Calculated properties

## SnSi5Ge6 (space group #25), uniaxially strained by +1.5% along [010], zero transverse strain
GFN1-xTB (tight binding) results
energy relative to the unstrained cell: 2.174 meV/atom
uniaxial stress, positive in tension: 1.887 GPa

## AgWO3 (space group #221)
GGA-PBE results
lowest optical phonon at the zone centre (negative if imaginary): 93.24 cm⁻¹

## GeSi5 (space group Imm2), at 2 GPa
PET-OMat-S (machine-learned potential) results
lowest optical phonon at the zone centre (negative if imaginary): 119.3 cm⁻¹

## Ni2GeSi (space group Pmn21), +2% uniaxial strain along [100], other dimensions held
r²SCAN results
density of states within about 0.2 eV of the Fermi level: 0.265 states/eV per atom

## CrB-type ZrAl (space group #63)
r²SCAN results
volume: 19.6 Å³ per atom

## CrSBr (space group Pmmn)
r²SCAN+rVV10 results
theoretical band gap: 0.81 eV
lab value: optical gap = 1.34 eV (295 K, exciton resonance from polarised reflectance)

## Ge3Sn3N8 (space group Imm2)
optB88-vdW results
theoretical band gap: 0.00 eV

## WC-type NbN
PET-OMAD-S (machine-learned potential) results
volume: 10.7 Å³ per atom
lab value: volume = 10.44 Å³/atom (diffraction)

## TaVN2 (space group #44)
PET-OMAD-S (machine-learned potential) results
bulk modulus: 311 GPa

## ferroelectric LiNbO3 (space group R3c)
HSE06@PBE results
theoretical smallest direct gap: 5.483 eV
lab value: smallest direct gap = 3.8 eV (single crystal, optical absorption)

## CaCdAl (space group P-62m)
r²SCAN results
remark: doubtful: it includes the strain energy of another functional's geometry
formation energy: -0.24 eV per atom

## GdV2Ge2 (space group I4/mmm), on the lattice of GdMn2Ge2
r²SCAN results
magnetic moment: 1.36 μB per atom

## TiO2 (space group P3221), -1.2% biaxial strain in the (11-20) plane
r²SCAN results
remark: doubtful
hole mass (harmonic mean over directions): 1.699 m_e
lab value: unstrained TiO2 (anatase, I41/amd): hole mass = 0.8 m_e

## rock salt ZrN (space group #225)
optB88-vdW results
volume: 12.3 Å³ per atom
lab value: volume = 11.99 Å³/atom (diffraction)

## HfZr2N3 (space group #139), -0.8% uniaxial strain parallel to [001]
SevenNet-0 (machine-learned potential) results
volume: 12.1 Å³ per atom

## Ag5Pb2O6 (space group #162), -1.2% uniaxial strain parallel to [0001]
PET-OMat-S (machine-learned potential) results
energy relative to the unstrained cell: 0.813 meV/atom
uniaxial stress, positive in tension: -1.357 GPa

## TiTaSiGe (space group Pmmm)
GGA-PBE results
lattice constant a: 3.614 Å
lattice constant b: 4.663 Å
lattice constant c: 7.571 Å
density: 8.578 g/cm³
mean distance to the nearest neighbour: 2.602 Å

## ordered PbSnSe1.5S0.5 (space group #139), under 1.5 GPa pressure
LDA results
volume: 25.3 Å³ per atom

## HfZn2Ge (space group P4/mmm)
GGA-PBEsol results
density of states within about 0.2 eV of the Fermi level: 0.363 states/eV per atom
mean Fermi velocity: 7.268 10⁵ m/s
shear modulus (Hill average): 59.89 GPa
Young's modulus (Hill average): 153.3 GPa
elastic constant C11: 202.7 GPa
elastic constant C12: 87.56 GPa

## ordered CdS0.8Se0.2 (space group #44), -2.4% uniaxial strain parallel to [001]
GGA-PBEsol results
lattice constant a: 4.203 Å
lattice constant b: 21.02 Å
lattice constant c: 5.738 Å
density: 5.039 g/cm³
mean distance to the nearest neighbour: 2.532 Å
shortest distance from Se to its first shell of neighbours: 2.615 Å

## FeCoPdCu (space group Pmmm), +1.5% biaxial strain in the (001) plane
GGA-PBEsol results
volume: 12.2 Å³ per atom

## Co2PtNiSi4 (space group #6), -1.5% equibiaxial strain in (001), other strain components zero
GGA-PBEsol results
density of states within about 0.2 eV of the Fermi level: 0.253 states/eV per atom
energy relative to the unstrained cell: 8.935 meV/atom
mean in-plane stress, positive in tension: -7.853 GPa

## ScIn2AlN4 (space group C2/m)
revTPSS results
hole mass (harmonic mean over directions): 0.458 m_e

## Lu4Y2O9 (space group #146)
MACE-MPA-0 (machine-learned potential) results
bulk modulus: 159 GPa